First-principles data

Task: estimate the PET-OMAD-S+D3(BJ) (machine-learned potential) result for Mo2SSe3 [#187].
Answer: ΔE_f -0.8 eV per atom

Task: estimate the DFT-LDA result for VTaTe8 [#89].
Answer: density of states within about 0.2 eV of the Fermi energy 0.371 states/eV per atom and largest local magnetic moment (spin contribution) 0.000 μB

Q: What does GGA-PBEsol give for vacancy-ordered double perovskite PtCs2Br6 (remark: without LO-TO splitting)?
A: The highest optical phonon frequency at Γ is 231 cm-1.

Q: What does SCAN give for In2Ag2Au3Sb3 [#6]?
A: The calculated E_gap is 0.0 eV.

Task: estimate the DFT-LDA result for W2Sr3O9 [#167].
Answer: volumetric mass density 7.315 g/cm3, mean nearest-neighbour distance 2.041 Å, unit cell dimension a 9.591 Å, c-axis length 13.24 Å and ⟨d⟩ from the Sr site to its 12 NNs 2.753 Å

Task: estimate the LAK result for Co5RuTaNb [#25] (pressure: 7.5 GPa).
Answer: density of states within about 0.2 eV of the Fermi energy 0.625 states/eV per atom

Task: estimate the r²SCAN result for HfCo5NiGe6 [Cmm2] (at 15 GPa).
Answer: mean atomic volume 12 Å³ per atom

In the lab, Sn4Ni3 (C2/m) shows a = 12.214, b = 4.06, c = 5.219 Å (diffraction, on the paper's own axes). In the lab, Sn4Ni3 (C2/m) at ambient pressure shows a density of 8.65 g/cm³ (298 K).
Q: What does GGA-PBE give for Sn4Ni3 [#12] (pressure: 3 GPa)?
A: The unit cell dimension a is 12.19 Å, the length of lattice vector b is 4.061 Å, the c-axis length is 5.229 Å, the volumetric mass density is 8.660 g/cm3, the mean nearest-neighbour distance is 2.589 Å and the shortest bond length from Ni to its first coordination sphere is 2.534 Å.

Experiment gives MgS (Fm-3m) a highest zone-centre phonon of 240 cm⁻¹ (infrared spectroscopy).
Task: estimate the GGA-PBE result for wurtzite MgS [#186] (remark: without LO-TO splitting).
Answer: highest optical phonon frequency at Γ 328 cm-1

Task: estimate the GGA-PBE result for Fe4ScSi2 [#136].
Answer: ΔE_f -0.5 eV per atom

Q: What does HSE06@PBE give for Zn2HgCd3S6 [#8] (under uniaxial strain of +2.4% in the [100] direction)?
A: The calculated E_gap is 1.8 eV.

Task: estimate the TPSS result for W4Ti [#12].
Answer: density of states within about 0.2 eV of the Fermi energy 0.615 states/eV per atom

Q: What does GGA-PBEsol give for a sheet of VFeI6 (remark: doubtful)?
A: The VBM depth below vacuum is 5.1 eV.

Measurements on unstrained ZnGeN2 (Pna21) find a band gap of 3.42 eV (powder).
Task: estimate the B3LYP result for ZnGeN2 [#156] (under uniaxial strain of +2.4% in the [11-20] direction, other dimensions fixed) (remark: doubtful: the step to a band edge, which was taken from another method's bands, may not hold here).
Answer: calculated direct gap E_g,dir 0.510 eV

Q: What does r²SCAN give for GaCuSiO4 [#9] (remark: doubtful)?
A: The m_h* (harmonic average over directions) is 5.319 m_e.

Q: What does r²SCAN give for an isolated sheet of MoNbTe4?
A: The density of states within about 0.2 eV of the Fermi energy is 0.308 states/eV per atom.

Task: estimate the PW91 result for AlGa2As3 [#156].
Answer: mean atomic volume 24 Å³ per atom

Q: What does PBE+D3(BJ) give for ReW3S2Se6 [#6] (biaxial ε_∥ = +1.5%, (001) plane)?
A: The unit cell dimension a is 5.690 Å, the length of lattice vector b is 3.267 Å, the c-axis length is 12.56 Å, the volumetric mass density is 9.075 g/cm3, the mean nearest-neighbour distance is 2.490 Å and the shortest bond length from S to its first coordination sphere is 2.425 Å.

Q: What does SevenNet-l3i5 (machine-learned potential) give for SbAs [#160] (+3% shear, axes [11-20] and [0001])?
A: The energy relative to the unstrained structure is 1.554 meV per atom and the stress in shear is 0.619 GPa.

Task: estimate the GGA-PBEsol result for LaTaN2O [Fmmm].
Answer: mean atomic volume 13 Å³ per atom

Q: What does GGA-PBE give for simple cubic Sb?
A: The mean Fermi speed is 15.84 10⁵ m/s.

Task: estimate the SevenNet-0 (machine-learned potential) result for Zr2LaNaO6 [#123].
Answer: elastic stiffness c44 52.09 GPa, ν_VRH 0.312, polycrystalline longitudinal elastic wave velocity v_l 7.082 km s⁻¹, transverse sound velocity v_t of the polycrystalline aggregate 3.702 km s⁻¹ and Debye temperature from elastic constants 506.8 K

Q: What does GGA-PBEsol give for GaAlB2As4 [Pmm2]?
A: The mean atomic volume is 18 Å³ per atom.

Task: estimate the AM05 result for CuPtOSe [#160] ((10-10)-plane biaxial strain: -1.5%, cell clamped out of plane).
Answer: density of states within about 0.2 eV of the Fermi energy 0.587 states/eV per atom

Q: What does rev-vdW-DF2 give for ReMoTe4 [P-6m2]?
A: The mean atomic volume is 26 Å³ per atom.

Task: estimate the rigid-ion Morse (force field) result for ScZnAlO4 [R3m] (-1% biaxial strain in the (0001) plane).
Answer: energy relative to the unstrained structure 2.046 meV per atom and direction-averaged in-plane stress σ_ip (positive for tension) -3.150 GPa

Task: estimate the DFT-LDA result for Sc7Mg [#187] (biaxial ε_∥ = +2.4%, (0001) plane).
Answer: mean atomic volume 23 Å³ per atom

Task: estimate the GGA-PBE result for Ti2SiGe [#10] (under uniaxial strain of -1.2% in the [100] direction).
Answer: softest optical mode frequency at q = 0 (negative if unstable) 91.10 cm-1

Task: estimate the MACE-MPA-0+D3(BJ) (machine-learned potential) result for Ti3GeO8 [#8].
Answer: mean atomic volume 12 Å³ per atom

Task: estimate the HSE result for AlIn2As3 [#156].
Answer: calculated E_gap 0.9 eV

Task: estimate the GGA-PBE result for A15 SnV3 [#223] (biaxial ε_∥ = +0.5%, (001) plane).
Answer: density of states within about 0.2 eV of the Fermi energy 1.483 states/eV per atom, energy relative to the unstrained structure 0.301 meV per atom and direction-averaged in-plane stress σ_ip (positive for tension) 0.870 GPa

Q: What does DFT-LDA give for 1T-PtSe2?
A: The incompressibility is 78 GPa.